Computed values

Within r²SCAN, A15 tungsten is found to have a volume of 16 Å^3/atom. In experiments on it, the volume is 16.42 Å³/atom (diffraction). Within SevenNet-l3i5 (machine-learned potential), L12 Pd3Fe is found to have a bulk modulus B_0 of 187 GPa. When it is measured, the bulk modulus is 183 GPa (atomically ordered cubic (Cu3Au type), high-pressure powder neutron diffraction). Within r²SCAN, Ba2FeNbO6 [Pmm2] is found to have a magnetic moment of 0.5 μB per atom. VMoSe4 [P-6m2, #187] was studied in rev-vdW-DF2, where its maximum local spin moment equals 0.839 μ_B. Within GGA-PBEsol, HfZr2CN2 [P-3m1, #164] is found to have an E_f of -1.7 eV atom⁻¹. GeBi3InTe7 [P3m1, #156] was studied in rVV10, where its density ρ equals 6.935 g/cm^3, its average distance from each atom to its closest neighbor equals 3.088 angstrom, its a equals 4.432 angstrom, its unit cell dimension c equals 24.04 angstrom and its mean bond length between the In site and its 6 nearest neighbours equals 3.105 angstrom. SrBiO2I [Cmcm, #63] was studied in r2SCAN+D4, where its volume equals 23 Å^3/atom. When it is measured, the volume is 22.80 Å³/atom (diffraction). R8 germanium was studied in TPSS (remark: doubtful), where its DOS within ~0.2 eV of E_F equals 0.108 states/eV per atom.